Relaxed structures from a DFT study of Er on Si's site in Si3N4 (P31c)

They can include metastable forms and reference structures, such as a clean host or a free molecule. Learned potentials proposed many of the starting structures, and made any amorphous part.

A periodic cell (ErN48Si35, charge -5), relaxed in HSE06:
84
Lattice="3.8763 -6.7139 5.6197 -7.7525 0 5.6197 -3.8763 -6.7139 -5.6197" pbc="T T T"
N -3.763 -6.782 -3.89
Si -5.082 -7.635 -3.089
N -2.499 -9.037 -2.7
N -2.575 -4.548 -2.606
N -6.348 -6.591 -2.468
N -8.815 -6.364 -1.288
N -1.036 -6.33 -1.287
N -1.117 -2.616 -1.245
N -3.971 -6.37 -1.064
Si -2.565 -5.488 -1.149
Si -4.245 -8.266 -1.041
Si -5.591 -5.947 -1.022
Er -1.636 -10.122 -0.241
Si -5.966 -9.482 -0.073
Si -7.973 -7.205 -0.012
Si -0.233 -7.24 -0.04
Si -5.216 -3.149 0.023
N -2.952 -8.525 0.127
Si -2.258 -2.783 0.093
N -2.617 -4.477 0.246
N -6.484 -6.445 0.365
N -1.095 -7.068 1.475
N -8.753 -7.01 1.531
N -5.012 -4.003 1.514
N -5.682 -9.022 1.642
Si -2.684 -7.773 1.563
Si -5.561 -7.286 1.583
Si -3.575 -4.975 1.61
Si 0.271 -11.777 1.707
Si -10.216 -7.931 1.685
N -3.974 -6.625 1.705
N -1.633 -2.377 1.658
N -1.143 -10.884 1.775
N 0.033 -4.679 2.221
N -3.896 -11.141 2.494
N -7.734 -4.448 2.492
Si 1.579 -3.943 2.539
Si -4.075 -12.829 2.807
Si -5.262 -10.145 2.84
Si -0.233 -6.303 2.755
Si -7.971 -6.14 2.802
Si -6.169 -3.801 2.759
Si -1.226 -3.663 2.804
Si -9.078 -3.408 2.812
Si -2.329 -10.482 2.861
N -6.516 -11.329 3.011
N -2.726 -8.785 2.993
N 1.314 -7.032 2.969
N -6.343 -6.675 3.042
N -2.626 -4.675 2.976
N -6.538 -2.125 2.988
N 2.346 -4.768 3.765
N -5.504 -4.362 4.245
N -1.066 -6.46 4.293
Si 2.202 -6.326 4.31
Si -6.507 -12.315 4.437
N -4.999 -9.376 4.384
Si -3.573 -8.38 4.44
Si -5.502 -6.098 4.433
N -0.885 -3.352 4.42
N -1.863 -10.946 4.453
N -3.887 -6.686 4.481
Si -2.537 -5.551 4.458
Si -7.382 -1.72 4.457
N -7.644 -8.83 5.198
N -3.751 -2.155 5.206
N 0.038 -8.881 5.368
Si -5.072 -3.219 5.482
Si -6.22 -9.608 5.604
Si -0.145 -7.161 5.614
N 1.403 -6.599 5.737
N -6.666 -11.294 5.821
N -2.615 -8.722 5.836
N -6.334 -6.645 5.835
N -2.674 -4.549 5.831
N -6.371 -2.091 5.761
N -5.003 -4.129 6.91
N -5.493 -9.061 7.093
Si -5.519 -7.326 7.197
N -1.018 -6.962 7.153
Si -3.572 -4.989 7.218
Si -2.55 -7.766 7.262
N -3.9 -6.701 7.279
N -3.866 -6.791 10.059

A periodic cell (ErN48Si35, charge -4, net moment 1 μB), relaxed in HSE06 with forces of up to 0.24 eV/Å left:
84
Lattice="3.8763 -6.7139 5.6197 -7.7525 0 5.6197 -3.8763 -6.7139 -5.6197" pbc="T T T"
N -3.881 -6.769 -3.995
N -2.684 -8.871 -2.648
N -6.355 -6.716 -2.622
N -2.556 -4.673 -2.629
N -5.058 -9.36 -1.288
N -8.752 -6.373 -1.272
N -1.028 -6.371 -1.262
N -1.153 -2.675 -1.309
Si -3.582 -8.435 -1.192
N -3.902 -6.684 -1.223
Si -5.532 -6.15 -1.192
Si -2.569 -5.567 -1.151
N -5.741 -4.438 -1.182
Er -1.404 -10.301 -0.276
Si -6.196 -9.647 0
Si -7.959 -7.258 -0.023
Si -0.193 -7.242 0.003
Si -5.318 -3.314 0.019
Si -2.344 -2.709 -0.006
N -2.788 -8.68 0.238
N -6.321 -6.751 0.22
N -2.695 -4.522 0.204
N -5.596 -9.026 1.538
N -8.771 -7.039 1.513
N -1.037 -7.029 1.535
N -5.046 -4.098 1.529
Si -10.311 -7.868 1.586
Si -2.582 -7.811 1.628
Si -3.551 -4.988 1.635
N -1.656 -2.416 1.592
Si 0.286 -11.774 1.66
Si -5.508 -7.291 1.651
N -3.904 -6.669 1.688
Si -1.624 -0.685 1.657
N -1.057 -10.831 1.832
N -3.808 -11.18 2.426
N -7.758 -4.497 2.43
N -0.014 -4.564 2.459
Si 1.573 -3.885 2.688
Si -4.12 -12.845 2.78
Si -5.165 -10.181 2.769
Si -8 -6.171 2.814
Si -6.21 -3.833 2.75
Si -9.105 -3.461 2.779
Si -1.326 -3.53 2.838
Si -2.278 -10.516 2.868
Si -0.21 -6.236 2.851
N -6.317 -11.411 2.96
N -2.682 -8.823 3.039
N -6.347 -6.687 3.035
N -6.562 -2.155 2.978
N 1.343 -6.89 3.081
N -2.642 -4.634 3.053
N -5.568 -4.387 4.239
N -4.976 -9.397 4.323
Si -6.461 -12.325 4.424
Si -3.575 -8.405 4.45
N -1.065 -6.439 4.375
Si -7.465 -1.708 4.399
N -3.905 -6.713 4.475
Si -5.523 -6.109 4.472
Si 2.239 -6.06 4.481
Si -2.586 -5.58 4.527
N -7.568 -8.782 5.13
N -0.127 -9.05 5.235
N -3.843 -2.196 5.199
Si -5.211 -3.208 5.445
Si -6.184 -9.586 5.572
Si -0.249 -7.37 5.598
N -6.482 -2.077 5.74
N -6.644 -11.275 5.795
N 1.468 -7.321 5.758
N -2.674 -8.816 5.854
N -6.331 -6.611 5.896
N -2.734 -4.572 5.884
N -5.132 -3.988 6.89
N -5.549 -9.053 7.114
N -1.03 -7.041 7.14
Si -2.606 -7.788 7.253
Si -5.543 -7.305 7.295
N -3.927 -6.704 7.279
Si -3.833 -4.938 7.539
N -4.872 -4.742 9.006
N -3.84 -6.775 10.06

A periodic cell (ErN48Si35, charge -2, net moment 1 μB), relaxed in DD-RSH-CAM with forces of up to 0.13 eV/Å left:
84
Lattice="3.8763 -6.7139 5.6197 -7.7525 0 5.6197 -3.8763 -6.7139 -5.6197" pbc="T T T"
N -3.866 -6.772 -3.976
N -2.712 -8.9 -2.622
N -6.347 -6.694 -2.57
N -2.526 -4.671 -2.619
N -5.053 -9.34 -1.307
N -8.78 -6.371 -1.251
N -1.15 -2.657 -1.269
Si -3.603 -8.383 -1.182
N -3.904 -6.662 -1.213
N -1.017 -6.38 -1.247
Si -2.552 -5.587 -1.166
Si -5.529 -6.107 -1.148
N -5.719 -4.393 -1.113
Er -1.287 -10.211 -0.092
Si -6.172 -9.585 -0.003
Si -7.97 -7.248 0.008
Si -0.168 -7.213 0.022
Si -2.32 -2.883 0
Si -5.255 -3.253 0.056
N -2.831 -8.699 0.243
N -6.325 -6.755 0.238
N -2.698 -4.567 0.215
N -8.772 -7.037 1.547
N -1.049 -7.027 1.53
N -1.705 -2.317 1.532
N -5.594 -9.021 1.552
Si -10.307 -7.865 1.635
Si -2.599 -7.815 1.627
N -5.021 -4.061 1.562
Si -1.641 -0.572 1.648
Si 0.285 -11.777 1.678
Si -5.513 -7.284 1.672
N -3.908 -6.668 1.7
Si -3.572 -4.997 1.655
N -1.064 -10.871 1.958
N -0.064 -4.529 2.41
N -3.863 -11.174 2.52
N -7.726 -4.487 2.493
Si 1.508 -3.871 2.607
Si -4.099 -12.851 2.829
Si -5.211 -10.151 2.821
Si -7.984 -6.16 2.837
Si -0.214 -6.226 2.822
Si -6.177 -3.828 2.798
Si -9.076 -3.459 2.8
Si -1.359 -3.46 2.791
Si -2.307 -10.512 2.94
N -6.487 -11.316 3.018
N -2.683 -8.812 3.047
N -2.642 -4.596 3.037
N -6.55 -2.154 3.014
N 1.341 -6.916 3.078
N -6.332 -6.672 3.056
N 2.254 -4.659 3.817
N -5.541 -4.38 4.301
N -4.962 -9.362 4.352
N -1.042 -6.4 4.36
Si -7.429 -1.734 4.444
Si -6.47 -12.303 4.459
Si -3.549 -8.386 4.463
N -3.881 -6.691 4.485
Si 2.286 -6.179 4.457
Si -5.505 -6.105 4.483
Si -2.563 -5.574 4.463
N -7.511 -8.751 5.191
N -0.025 -8.965 5.329
N -3.849 -2.199 5.262
Si -5.183 -3.236 5.534
Si -6.128 -9.566 5.618
Si -0.242 -7.279 5.633
N -6.61 -11.244 5.828
N 1.392 -6.788 5.843
N -2.672 -4.553 5.84
N -6.472 -2.119 5.81
N -2.616 -8.765 5.859
N -6.307 -6.583 5.919
N -5.025 -4.041 7.015
N -5.481 -9.036 7.143
N -1.038 -7 7.176
Si -2.577 -7.798 7.288
Si -5.525 -7.296 7.298
N -3.895 -6.684 7.293
Si -3.597 -4.979 7.273
N -3.835 -6.785 10.043

A periodic cell (ErN48Si35, charge -3), relaxed in DD-RSH-CAM:
84
Lattice="3.8763 -6.7139 5.6197 -7.7525 0 5.6197 -3.8763 -6.7139 -5.6197" pbc="T T T"
N -3.734 -6.743 -3.979
Si -5.106 -7.586 -3.254
N -2.566 -8.944 -2.632
N -2.537 -4.569 -2.606
N -6.335 -6.617 -2.492
Si -3.822 -8.284 -1.434
N -8.786 -6.376 -1.271
N -1.019 -6.325 -1.279
N -1.132 -2.611 -1.26
N -3.909 -6.459 -1.123
Si -5.531 -5.985 -1.087
Si -2.541 -5.49 -1.144
N -5.731 -4.285 -1.143
Er -1.488 -10.102 -0.137
Si -6.154 -9.675 0.012
Si -7.944 -7.253 -0.024
Si -0.206 -7.202 -0.021
Si -5.234 -3.176 0.038
Si -2.298 -2.788 0.05
N -2.943 -8.551 0.08
N -6.332 -6.707 0.248
N -2.651 -4.486 0.242
Si -2.675 -7.785 1.523
N -8.708 -7.027 1.525
N -1.097 -7.027 1.477
N -5.023 -4.022 1.534
N -5.617 -9.026 1.553
Si -10.209 -7.876 1.64
Si -3.58 -4.974 1.625
N -1.694 -2.369 1.607
Si 0.317 -11.756 1.705
Si -5.533 -7.284 1.656
N -3.952 -6.635 1.7
N -1.111 -10.916 1.838
N -0.029 -4.58 2.398
N -3.878 -11.167 2.495
N -7.723 -4.452 2.484
Si 1.544 -3.916 2.637
Si -4.069 -12.851 2.805
Si -5.228 -10.157 2.809
Si -0.255 -6.261 2.782
Si -7.973 -6.129 2.814
Si -6.171 -3.797 2.78
Si -1.351 -3.565 2.824
Si -9.062 -3.406 2.802
Si -2.32 -10.507 2.884
N -6.502 -11.322 3.006
N -2.725 -8.806 2.963
N 1.308 -6.958 2.965
N -6.343 -6.665 3.041
N -2.66 -4.658 3.021
N -6.548 -2.125 3
N 2.3 -4.723 3.864
N -4.993 -9.371 4.34
N -1.071 -6.436 4.322
Si 2.197 -6.315 4.336
N -5.534 -4.372 4.278
Si -6.485 -12.309 4.443
Si -3.562 -8.4 4.422
Si -5.511 -6.101 4.448
N -1.12 -2.929 4.414
N -3.906 -6.715 4.469
Si -2.576 -5.615 4.45
Si -7.407 -1.706 4.454
N -7.582 -8.77 5.192
N -0.003 -8.904 5.342
N -3.813 -2.219 5.265
Si -5.16 -3.248 5.529
Si -6.182 -9.58 5.59
Si -0.157 -7.195 5.624
N -6.661 -11.256 5.806
N -2.627 -8.739 5.831
N 1.414 -6.687 5.751
N -2.718 -4.618 5.847
N -6.42 -2.1 5.789
N -6.327 -6.603 5.859
N -5.038 -4.088 7.003
N -5.489 -9.047 7.094
Si -5.531 -7.317 7.212
N -1.024 -6.981 7.159
Si -2.561 -7.78 7.262
N -3.911 -6.706 7.283
Si -3.616 -5.011 7.273
N -3.863 -6.769 10.044

A periodic cell (ErN48Si35, charge -4, net moment 1 μB), relaxed in DD-RSH-CAM:
84
Lattice="3.8763 -6.7139 5.6197 -7.7525 0 5.6197 -3.8763 -6.7139 -5.6197" pbc="T T T"
N -3.879 -6.766 -4.001
N -2.694 -8.866 -2.662
N -6.349 -6.712 -2.622
N -2.551 -4.675 -2.632
N -5.058 -9.358 -1.288
N -8.751 -6.375 -1.271
N -1.025 -6.372 -1.262
N -1.153 -2.67 -1.306
Si -3.58 -8.436 -1.196
N -3.9 -6.683 -1.23
Si -5.528 -6.147 -1.192
Si -2.566 -5.568 -1.154
N -5.737 -4.434 -1.179
Er -1.403 -10.306 -0.277
Si -6.195 -9.647 0.001
Si -7.956 -7.258 -0.021
Si -0.192 -7.243 0.004
Si -5.318 -3.314 0.024
Si -2.345 -2.706 0
N -2.778 -8.667 0.227
N -6.316 -6.757 0.215
N -2.703 -4.523 0.199
N -5.594 -9.028 1.539
N -8.768 -7.034 1.513
N -1.037 -7.03 1.535
N -5.048 -4.097 1.532
Si -10.31 -7.862 1.578
Si -2.583 -7.81 1.62
Si -5.507 -7.292 1.647
Si -3.553 -4.99 1.631
N -1.654 -2.418 1.597
Si 0.283 -11.772 1.665
N -3.903 -6.67 1.683
Si -1.621 -0.687 1.655
N -1.072 -10.855 1.834
N -3.816 -11.184 2.451
N -0.014 -4.566 2.473
N -7.755 -4.496 2.452
Si 1.567 -3.878 2.685
Si -4.115 -12.852 2.785
Si -5.172 -10.182 2.775
Si -7.996 -6.169 2.816
Si -6.207 -3.832 2.756
Si -9.101 -3.461 2.786
Si -1.325 -3.531 2.84
Si -2.283 -10.523 2.872
Si -0.212 -6.238 2.851
N -6.331 -11.403 2.966
N -2.691 -8.829 3.029
N -6.342 -6.679 3.029
N -2.635 -4.641 3.044
N -6.572 -2.156 2.971
N 1.341 -6.891 3.071
N -5.563 -4.383 4.243
N -4.977 -9.395 4.326
Si -6.459 -12.325 4.426
Si -3.574 -8.406 4.443
N -1.062 -6.445 4.375
Si -7.463 -1.704 4.396
N -3.902 -6.714 4.469
Si -5.518 -6.107 4.468
Si 2.239 -6.062 4.465
Si -2.583 -5.582 4.52
N -7.566 -8.784 5.153
N -3.842 -2.195 5.215
N -0.128 -9.05 5.258
Si -5.208 -3.204 5.45
Si -6.182 -9.586 5.578
Si -0.249 -7.371 5.605
N -6.473 -2.066 5.73
N -6.653 -11.274 5.794
N -2.669 -8.809 5.846
N 1.467 -7.327 5.763
N -6.326 -6.618 5.887
N -2.737 -4.57 5.871
N -5.132 -3.977 6.895
N -5.544 -9.057 7.116
N -1.032 -7.041 7.145
Si -2.609 -7.788 7.248
Si -5.543 -7.309 7.289
N -3.929 -6.705 7.277
Si -3.844 -4.939 7.546
N -4.892 -4.75 8.997
N -3.84 -6.773 10.052

A periodic cell (ErN48Si35, charge -5), relaxed in DD-RSH-CAM with forces of up to 0.14 eV/Å left:
84
Lattice="3.8763 -6.7139 5.6197 -7.7525 0 5.6197 -3.8763 -6.7139 -5.6197" pbc="T T T"
N -3.759 -6.783 -3.887
Si -5.079 -7.633 -3.088
N -2.503 -9.045 -2.723
N -2.565 -4.555 -2.608
N -6.346 -6.59 -2.464
N -8.815 -6.366 -1.284
N -1.035 -6.33 -1.283
N -1.119 -2.612 -1.243
N -3.973 -6.363 -1.064
Si -2.566 -5.488 -1.147
Si -4.252 -8.259 -1.031
Si -5.589 -5.945 -1.02
Er -1.631 -10.124 -0.236
Si -5.975 -9.483 -0.066
Si -7.972 -7.205 -0.005
Si -0.229 -7.237 -0.036
Si -5.215 -3.15 0.029
N -2.952 -8.518 0.124
Si -2.259 -2.783 0.097
N -2.627 -4.473 0.244
N -6.482 -6.452 0.361
N -1.097 -7.065 1.476
N -8.753 -7.008 1.534
N -5.015 -4.004 1.519
N -5.674 -9.025 1.645
Si -2.686 -7.771 1.56
Si -5.558 -7.287 1.582
Si -3.577 -4.976 1.61
Si 0.274 -11.779 1.712
Si -10.214 -7.93 1.677
N -3.974 -6.625 1.702
N -1.632 -2.377 1.661
N -1.142 -10.893 1.791
N 0.03 -4.678 2.236
N -3.893 -11.145 2.513
N -7.732 -4.447 2.507
Si 1.58 -3.949 2.533
Si -4.074 -12.832 2.814
Si -5.259 -10.148 2.844
Si -0.235 -6.301 2.754
Si -7.97 -6.138 2.807
Si -6.17 -3.801 2.764
Si -1.23 -3.662 2.805
Si -9.075 -3.41 2.816
Si -2.327 -10.486 2.871
N -6.51 -11.336 3.004
N -2.732 -8.789 2.989
N 1.317 -7.021 2.951
N -6.341 -6.665 3.035
N -2.621 -4.681 2.969
N -6.546 -2.126 2.981
N 2.342 -4.767 3.761
N -5.503 -4.361 4.247
N -1.066 -6.459 4.292
Si 2.202 -6.324 4.293
Si -6.507 -12.316 4.434
N -4.999 -9.375 4.386
Si -3.571 -8.38 4.438
Si -5.5 -6.097 4.427
N -0.907 -3.334 4.416
N -1.86 -10.946 4.461
N -3.887 -6.688 4.473
Si -2.538 -5.553 4.452
Si -7.384 -1.716 4.452
N -7.636 -8.824 5.215
N -3.758 -2.155 5.227
N 0.036 -8.882 5.382
Si -5.077 -3.22 5.487
Si -6.217 -9.607 5.608
Si -0.147 -7.164 5.611
N 1.398 -6.606 5.71
N -6.675 -11.292 5.817
N -2.607 -8.716 5.831
N -6.327 -6.649 5.826
N -2.681 -4.551 5.824
N -6.368 -2.084 5.752
N -5.004 -4.135 6.908
N -5.491 -9.063 7.096
Si -5.516 -7.328 7.188
N -1.014 -6.962 7.154
Si -3.572 -4.993 7.212
Si -2.548 -7.766 7.259
N -3.897 -6.704 7.271
N -3.867 -6.789 10.05
